DFT results

r2SCAN+rVV10 run on orthorhombic SrPtSb2 (strontium platinum antimonide) (No. 63) finished: density of states at the Fermi level = 0.30 per eV per atom
r2SCAN run on orthorhombic intermetallic HfPtAl2 (No. 63) finished: shear modulus G = 72.2 GPa, elastic modulus = 187 GPa, Poisson's ratio = 0.30, theoretical density = 10.5 g/cc, bulk modulus = 154 GPa, universal anisotropy index A^U = 0.72
r2SCAN run on monoclinic intermetallic CaGa7 (No. 12) finished: principal EFG component V_zz at the Ca site = 1.53 ×10²¹ V/m², asymmetry parameter of the electric field gradient at Ca = 0.41, absolute value of the nuclear quadrupole coupling constant of calcium = 1.51 MHz, highest Ca NQR frequency = 0.318 MHz
r2SCAN run on tetragonal BaNb4O6 (barium niobium oxide) (No. 123) finished: bulk elastic modulus = 203 GPa
HSE06 run on rhombohedral InCuSeS (No. 160) finished: theoretical E_gap = 0.0 eV [measured: InCuSeS (alloy, I-42d): band gap 1.2 eV]
r2SCAN run on tetragonal intermetallic Ti2W (No. 139) finished: R at λ = 450 nm = 51 %, R at λ = 550 nm = 50 %, R at λ = 633 nm = 56 %, R at λ = 650 nm = 57 %
r2SCAN run on monoclinic Tm3Co2Ge4 (thulium cobalt germanide) (No. 12) finished: 4p-projected electron count per Ge site in the occupied bands = 3.0, germanium 4p band centre (filled states only, Fermi level at zero) = -3.23 eV
r2SCAN run on orthorhombic CrFe14Si (chromium iron silicide) (No. 65) finished: formation enthalpy = 0.0 eV per atom
r2SCAN run on tetragonal Gd2SnH2 (gadolinium tin hydride) (No. 139) finished: abs. cross section per particle volume (small sphere in water, 400–700 nm) = 13 μm²/μm³, abs. cross section per particle volume (small sphere in water, 700–1350 nm) = 5.2 μm²/μm³
r2SCAN+rVV10 run on hexagonal IrIn6Sb2 (iridium indium antimonide) (No. 189) finished: mean Bader basin volume V_Bader of Ir = 24.3 Å^3, mean Bader basin volume V_Bader of In = 22.2 Å^3, mean Bader basin volume V_Bader of Sb = 31.2 Å^3
r2SCAN+rVV10 shifted to the HSE06 gap run on monoclinic SrAs2O4 (No. 12) finished: a-axis refractive index at 589 nm = 1.83, index of refraction at 589 nm for light polarized perpendicular to the ab-plane = 1.87, b-axis refractive index at 589 nm = 2.10
r2SCAN+rVV10 run on monoclinic CsK2RuCl8 (cesium potassium ruthenium chloride) (No. 10), 99Ru Mössbauer resonance finished: ruthenium isomer shift referenced to metallic ruthenium = -0.39 mm/s, ruthenium nuclear quadrupole coupling e²Qq = 1.60 mm/s, principal EFG component V_zz at the Ru site = 20.6 ×10²¹ V/m², asymmetry parameter of the electric field gradient at Ru = 0.05
r2SCAN run on monoclinic BaIr2Si9 (barium iridium silicide) (No. 15) finished: elastic stiffness constant C44 = 78.6 GPa, elastic stiffness constant C55 = 92.7 GPa, elastic stiffness constant C66 = 81.7 GPa, elastic stiffness constant C15 = 1.7 GPa, elastic stiffness constant C25 = -2.4 GPa, elastic stiffness constant C35 = -2.5 GPa
r2SCAN run on cubic PdRh5Te8 (palladium rhodium telluride) (No. 216) finished: 4d-projected electron count per Pd site in the occupied bands = 9.3, palladium 4d band centre (filled states only, Fermi level at zero) = -2.86 eV, 4d-projected electron count per Rh site in the occupied bands = 8.4, rhodium 4d band centre (filled states only, Fermi level at zero) = -2.58 eV, 5s-projected electron count per Te site in the occupied bands = 1.8, tellurium 5s band centre (filled states only, Fermi level at zero) = -11.75 eV
r2SCAN run on tetragonal Sc2ZrZnC (scandium zirconium zinc carbide) (No. 123) finished: ε_2^inter(3 eV) = 12, ε_2^inter(5 eV) = 9.4
r2SCAN run on hexagonal intermetallic Ga2Sn (No. 194) finished: mean Bader basin volume V_Bader of Ga = 18.8 Å^3, mean Bader basin volume V_Bader of Sn = 25.6 Å^3